Calculated properties

trigonal GeSi3 (#156) (-2.4% biaxial strain in the (0001) plane) was studied in GGA-PBE (remark: without LO-TO splitting), where its top zone-centre optical mode equals 509 cm^-1. In experiments on Si0.75Ge0.25 (diamond-type random alloy, Fd-3m), the highest zone-centre phonon is 502 cm⁻¹ (film, 300 K, Raman scattering). SnC (P63mc) was studied in GGA-PBEsol (remark: doubtful), where its static εr equals 13.9.